NiO(OH) (Pmn21, orthorhombic) | r2SCAN+U | spin polarisation of a current along its best direction: 0.0 % | largest altermagnetic splitting: 0.00 eV | mean altermagnetic splitting: 0.000 eV | lead of the best altermagnetic order over the best other: -221.1 meV per magnetic atom
perovskite RbUO3 | r2SCAN | formation energy: -3.18 eV per atom [lab value: formation enthalpy = -1521 kJ/mol (298.15 K, solution calorimetry)]